First-principles data

- In5AlP6 [#156]: HISS calculated minimum vertical band gap 2.241 eV, mh* (harmonic average over directions) 0.286 m₀
- InAlP2 [P-4m2], +1% biaxial strain in the (001) plane: GW (G₀W₀@r2SCAN) calculated minimum vertical band gap 2.566 eV [experiment: Al0.5In0.5P (alloy, F-43m): smallest direct gap 2.69 eV (film, 5 K)]
- PbO (lead monoxide) [#194], fixed BaO cell: DFT-HSE06 calculated minimum vertical band gap 0.391 eV [experiment: unstrained PbO (P4/nmm): smallest direct gap 2.84 eV (300 K, optical absorption)]
- NiO2F2 [#2], uniaxially strained by -2.4% along [010]: DFT-HSE06 calculated minimum vertical band gap 2.256 eV